When Cu3V2O8 (P-1) is measured, the band gap is 2.18 eV (powder, diffuse reflectance).
Q: What does DFT-HSE06 give for alpha-Cu₃V₂O₈ (space group P-1)?
A: The computed VBM–CBM gap is 3.32 eV.

Task: estimate the DFT-HSE06 result for RbTl₄I₅ (space group Immm).
Answer: computed VBM–CBM gap 3.01 eV